CHGNet 0.3.0 (machine-learned potential) gives NiCrO4 (space group Cmcm) (uniaxial strain ∥ [100]: -0.5%) a cell volume per atom of 12.1 Å³/atom. When unstrained NiCrO4 (Cmcm) is measured, the volume is 11.51 Å³/atom (diffraction).

r2SCAN gives MgCu2 (space group P6/mmm) a cell volume per atom of 14.1 Å³/atom. Measurements on MgCu2 (Fd-3m) find a volume of 14.42 Å³/atom (diffraction).

PBEsol gives BaSrHfTiO6 (space group F-43m) (-1.5% isotropic strain within the (001) plane) a cell volume per atom of 12.8 Å³/atom.

r2SCAN predicts that Pb3ZrTi2O9 (space group Pmm2) has a cell volume per atom of 13.6 Å³/atom.